Calculated properties

With SevenNet-0 (machine-learned potential), we obtain for ordered W0.125Mo0.875N in P2/m ((100) plane strained biaxially by +1%) a strain energy Es of 3.677 meV/atom and an avg. in-plane stress (+ = tension) of 5.780 GPa.
With DFT-r2SCAN, we obtain for Au3In in Pm-3m (remark: without LO-TO splitting) a highest-frequency Γ mode without LO–TO splitting of 131 cm⁻¹.
Calculations on ordered Mg0.5Hg0.5Se in P3m1 with vdW-DF2 yield a volume of 31 A^3/atom.
With PBE+U, we obtain for ZnSbCoO4 in P4322 a volume of 13 A^3/atom.
Experimentally, Nb2O5 (orthorhombic, Pbam) has a band gap of 3.5 eV. Calculations on Nb2O5 in Pmmn with HSE06@PBE yield a theoretical minimum direct band gap of 4.791 eV.
With DFT-r2SCAN, we obtain for Hf2TiNbN4 in Imma (ordered, space group Imma, 62% unlike pairs) an average DOS within approximately ±0.4 eV of the Fermi level of 0.389 states/eV per atom and a configurational energy (P2/m ordering taken as zero) of 18.12 meV/atom.
With DFT-PBEsol, we obtain for BaAg2SnSe4 in I222 (+3% [001] uniaxial strain, lateral dimensions fixed) a strain energy Es of 2.871 meV/atom and a uniaxial stress σ (positive in tension) of 1.110 GPa.
Calculations on Ba2FeNbO6 in P4/mmm with DFT-PBEsol (remark: not the ground state) yield a lowest ω_opt(Γ) (< 0 if imaginary) of 97.27 cm⁻¹.
With r2SCAN+rVV10, we obtain for bismuth tellurium chloride in P63mc ((0001) plane strained biaxially by +2%) (remark: without LO-TO splitting) a highest-frequency Γ mode without LO–TO splitting of 189 cm⁻¹.
Calculations on FeC2N2S2 in C2/m with rev-vdW-DF2 yield an E_f of 0.1 eV per atom.
Calculations on LaBCO in Pmmm ((001)-plane biaxial strain: +1.6%, cell clamped out of plane) with DFT-r2SCAN (remark: doubtful) yield an average DOS within approximately ±0.4 eV of the Fermi level of 0.314 states/eV per atom.
With DFT-PBE, we obtain for Si3Sb4 in I-43d a lowest ω_opt(Γ) (< 0 if imaginary) of 38.37 cm⁻¹.
As measured, unstrained MnB2 (AlB2 type, P6/mmm) has a saturation moment per atom of 0.0833 μB (bulk magnetic measurements). Calculations on manganese diboride in P6/mmm ((0001) plane strained biaxially by -1.5%) with AM05 yield a magnetic moment of 0.0 μB per atom.
Experiment gives unstrained NiFe (alloy, Fm-3m) an ordered moment of 2.6 μB (for Fe, neutron diffuse scattering). With DFT (LDA), we obtain for NiFe in Pmmn (+2% biaxial strain in the (001) plane, other dimensions held) an average DOS within approximately ±0.2 eV of the Fermi level of 0.939 states/eV per atom, a mean Fermi velocity ⟨vF⟩ of 2.752 10⁵ m/s, a spin polarisation of the electronic states near the Fermi level of -58.57 % and a largest atomic spin magnetic moment of 2.560 μ_B.
Calculations on SnCd3Se2Te2 in Pm (lattice parameters set to SnGe3Se2Te2 values) with DFT (LDA) yield an average DOS within approximately ±0.2 eV of the Fermi level of 0.241 states/eV per atom.
With PET-MAD-S 1.6 (machine-learned potential), we obtain for CsCdClI2 in Pmmm ((010) plane strained biaxially by +0.5%) a volume of 38 A^3/atom.
With PBE0, we obtain for AlSc2N3 in Immm a theoretical band gap of 2.3 eV.
Calculations on TiTaC2 in P4/mmm (+2% [100] uniaxial strain, lateral dimensions fixed) with WC yield an average DOS within approximately ±0.2 eV of the Fermi level of 0.303 states/eV per atom and a mean Fermi velocity ⟨vF⟩ of 6.772 10⁵ m/s.
With PET-OMAD-S (machine-learned potential), we obtain for GaTaC2 in P63mc (lattice parameters set to GaVC2 values) a lowest ω_opt(Γ) (< 0 if imaginary) of 51.06 cm⁻¹.
Calculations on AuAg3In2 in P-6m2 (at 2 GPa) with DFT-PBE yield an average DOS within approximately ±0.2 eV of the Fermi level of 0.222 states/eV per atom.
With PBE+U, we obtain for Cs3Mn2O2F7 in C2/c a magnetic moment of 0.4 μB per atom.
With DFT (LDA), we obtain for Ba2PSbO6 in Fm-3m an electron effective mass of 0.40 m0.
Calculations on CoBi2O6 in P42/mnm (lattice parameters set to CoSb2O6 values) with PBE+U yield an average DOS within approximately ±0.4 eV of the Fermi level of 0.203 states/eV per atom.
Calculations on WCoGe in P-62m (ferromagnetic) with LDA (VWN) yield a magnetic moment of 0.2 μB per atom.